{"compound": "Zr2PS2", "space_group": "R-3m", "method": "PBEsol", "smallest principal value of the phonon-limited resistivity tensor at 300 K [micro-ohm cm]": 46.04, "resistivity anisotropy ρ_max/ρ_min": 7.67, "ρph(77 K) from Ziman's resistivity formula [micro-ohm cm]": 10.03, "phonon-limited (1/ρ)(dρ/dT) at T = 300 K [% per K]": 0.367, "Drude scattering time τ at 300 K [fs]": 5.8, "PBEsol plasma energy [eV]": 3.60}
{"compound": "inverse perovskite Ti3InC", "method": "r2SCAN", "smallest principal value of the phonon-limited resistivity tensor at 300 K [micro-ohm cm]": 43.34}
{"compound": "Li5 N3 Ni3", "space_group": "P-62m", "method": "PBEsol", "smallest principal value of the phonon-limited resistivity tensor at 300 K [micro-ohm cm]": 1.14, "resistivity anisotropy ρ_max/ρ_min": 48.79, "ρph(77 K) from Ziman's resistivity formula [micro-ohm cm]": 0.34, "phonon-limited (1/ρ)(dρ/dT) at T = 300 K [% per K]": 0.438, "Drude scattering time τ at 300 K [fs]": 59.1, "PBEsol plasma energy [eV]": 5.01}
{"compound": "inverse perovskite La3InO", "method": "PBEsol", "smallest principal value of the phonon-limited resistivity tensor at 300 K [micro-ohm cm]": 21.63, "resistivity anisotropy ρ_max/ρ_min": 1.00, "ρph(77 K) from Ziman's resistivity formula [micro-ohm cm]": 3.99, "phonon-limited (1/ρ)(dρ/dT) at T = 300 K [% per K]": 0.357, "Drude scattering time τ at 300 K [fs]": 14.5, "PBEsol plasma energy [eV]": 3.95}
{"compound": "C1 Nb2 Si1", "space_group": "P63/mmc", "system": "spin-orbit: if heavy", "method": "r2SCAN", "smallest principal value of the phonon-limited resistivity tensor at 300 K [micro-ohm cm]": 12.54, "resistivity anisotropy ρ_max/ρ_min": 1.97, "r2SCAN Ziman electron-phonon resistivity at 77 K, SOC-corrected where applicable [micro-ohm cm]": 1.63, "r2SCAN phonon-limited temperature coefficient of resistivity α at 300 K with any correction for spin-orbit coupling [% per K]": 0.441, "Drude relaxation time at 300 K (r2SCAN, with any spin-orbit correction) [fs]": 13.8, "r2SCAN plasma energy including any spin-orbit correction [eV]": 4.36}
{"compound": "C16 Zr2Ni", "space_group": "I4/mcm", "method": "PBEsol", "smallest principal value of the phonon-limited resistivity tensor at 300 K [micro-ohm cm]": 66.36, "resistivity anisotropy ρ_max/ρ_min": 1.10, "ρph(77 K) from Ziman's resistivity formula [micro-ohm cm]": 11.97, "phonon-limited (1/ρ)(dρ/dT) at T = 300 K [% per K]": 0.354, "Drude scattering time τ at 300 K [fs]": 6.1, "PBEsol plasma energy [eV]": 3.44}
{"compound": "Fe1 V1", "space_group": "Fd-3m", "method": "PBEsol", "smallest principal value of the phonon-limited resistivity tensor at 300 K [micro-ohm cm]": 16.89, "average transport spin polarization P (phonon scattering only) [%]": -37, "magnitude of the mean phonon-limited current spin polarization [%]": 37, "highest spin polarisation of the phonon-limited conductivity along any direction [%]": 37}
{"compound": "Be2 Dy3 Ni7", "space_group": "R-3m", "method": "r2SCAN", "smallest principal value of the phonon-limited resistivity tensor at 300 K [micro-ohm cm]": 14.63}
{"compound": "Ba2 N1", "space_group": "R-3m", "method": "PBEsol", "smallest principal value of the phonon-limited resistivity tensor at 300 K [micro-ohm cm]": 81.53, "resistivity anisotropy ρ_max/ρ_min": 6.15, "ρph(77 K) from Ziman's resistivity formula [micro-ohm cm]": 16.90, "phonon-limited (1/ρ)(dρ/dT) at T = 300 K [% per K]": 0.370, "Drude scattering time τ at 300 K [fs]": 8.6, "PBEsol plasma energy [eV]": 2.24}
{"compound": "Li1 Rh3 Zr2", "space_group": "P4/mmm", "system": "spin-orbit: if heavy", "method": "r2SCAN", "smallest principal value of the phonon-limited resistivity tensor at 300 K [micro-ohm cm]": 12.37, "resistivity anisotropy ρ_max/ρ_min": 1.23, "r2SCAN Ziman electron-phonon resistivity at 77 K, SOC-corrected where applicable [micro-ohm cm]": 2.40, "r2SCAN phonon-limited temperature coefficient of resistivity α at 300 K with any correction for spin-orbit coupling [% per K]": 0.357, "Drude relaxation time at 300 K (r2SCAN, with any spin-orbit correction) [fs]": 27.4, "r2SCAN plasma energy including any spin-orbit correction [eV]": 3.56}
{"compound": "Ag5Zn4", "space_group": "I4/mmm", "method": "r2SCAN", "smallest principal value of the phonon-limited resistivity tensor at 300 K [micro-ohm cm]": 6.01}
{"compound": "V", "space_group": "Im-3m", "lab value": "plasma energy 5.16 eV (Drude fit by eye to infrared optical constants)", "method": "PBEsol", "smallest principal value of the phonon-limited resistivity tensor at 300 K [micro-ohm cm]": 22.14, "resistivity anisotropy ρ_max/ρ_min": 1.00, "ρph(77 K) from Ziman's resistivity formula [micro-ohm cm]": 2.99, "phonon-limited (1/ρ)(dρ/dT) at T = 300 K [% per K]": 0.371, "Drude scattering time τ at 300 K [fs]": 3.1, "PBEsol plasma energy [eV]": 8.43}